Computed values

PBE run on V4Ni4SnSi3 (P-43m), [111] axis strained uniaxially by -0.8% finished: net spin moment = 0.33 Bohr magnetons per atom
PBE+U run on Na4InFe3O8 (C2/m) finished: largest on-site spin moment = 4.290 μB
WC run on NbVO4 (Cmmm), [001] axis strained uniaxially by +0.75% finished: density of states within about 0.2 eV of the Fermi energy = 0.617 states/eV per atom, spin polarisation near the Fermi level = 89.12 %, largest on-site spin moment = 1.658 μB
r2SCAN+rVV10 run on RuCoNiSi6 (P3m1) finished: density of states within about 0.2 eV of the Fermi energy = 0.334 states/eV per atom
HSE06 run on ZrSnSSe3, freestanding sheet finished: calculated E_g (direct) = 1.269 eV
PBEsol run on WNbSi2 (R-3m) finished: E_f = 0.13 eV atom⁻¹
PBE run on thortveitite-type In2Ge2O7 (C2/m), at 6 GPa finished: maximum distance from Ge to its first-shell neighbors = 1.778 angstrom, change in cell volume = -4.270 %
LDA run on thortveitite-type manganous pyrophosphate, ε_biax = -0.5% in the (100) plane finished: cell volume per atom = 11.0 Å³/atom [experiment: unstrained Mn2P2O7 (C2/m): volume 11.45 Å³/atom (diffraction)]